First-principles data

vdW-DF2 predicts that Ni2TaAl (Fm-3m) has an E_form of -0.45 eV/atom.

r2SCAN+rVV10 predicts that KSbSe2 (P-1, no. 2) has a lattice parameter a of 6.435 Å, a cell parameter along the b axis of 6.435 Å, a c of 12.427 Å, an α of 99.34 °, a lattice angle β of 99.13 ° and a γ of 103.32 °.

Experiment gives Li2Te (Fm-3m) a formation enthalpy of -85 kcal/mol (298 K). r2SCAN, corrected for spin-orbit coupling predicts that antifluorite Li2Te (Fm-3m) has an E_form of -1.19 eV/atom.

rev-vdW-DF2 predicts that CsGdHgSe3 (cesium gadolinium mercury selenide) (Cmcm, no. 63) has a Gd spin magnetic moment ms of 6.88 μ_B.

PBE+D3 predicts that intermetallic YbAl2 (Fd-3m, no. 227) has a volume per atom of 19.5 Å^3/atom.

As measured, Ni3V2O8 (Cmce) has a = 5.927, b = 11.377, c = 8.233 Å (orthorhombic Kagome-staircase, 300 K, Cmca setting, powder XRD, on the paper's own axes). PBE+D3 gives kagome-staircase Ni3V2O8 (remark: D3 may have made this false) a lattice parameter a of 5.879 Å, a cell parameter along the b axis of 11.407 Å and a c of 8.192 Å.

PBE+D3 predicts that pyrochlore Y2Ti2O7 (remark: the highest polar mode's) has a TO(Γ) frequency of 528 1/cm.

B3LYP gives PbFCl-type LaOCl a calculated bandgap of 6.17 eV.

vdW-DF2 predicts that NiPS3 (C2/m, no. 12) has an E_form of -0.27 eV/atom.

r²SCAN gives Sr2SnSe5 (P21212) an E_form of -1.37 eV/atom.

In experiments on ZrO2 (P42/nmc), the band gap is 5.8 eV (tetragonal). revPBE+D3 predicts that ZrO2 (zirconium oxide) (P42/nmc, no. 137) has a calculated bandgap of 4.09 eV.

PBE gives scheelite-type KIO4 an ε_inf of 2.65.

Experiment gives LiCrGe2O6 (P21/c) a volume of 10.79 Å³/atom (295 K, diffraction). vdW-DF2 predicts that LiCrGe2O6 (P21/c) has a volume per atom of 11.7 Å^3/atom.

optB88-vdW gives NbFeSb half-Heusler a compression modulus of 166 GPa.

BEEF-vdW, with its ensemble's spread predicts that D022 NbAl3 has an E_form of -0.44 eV/atom.

Experimentally, Ag5IO6 (R-3c) has a volume of 13.63 Å³/atom (diffraction). PBE gives Ag5IO6 (R-3c, no. 167) a volume per atom of 14.3 Å^3/atom.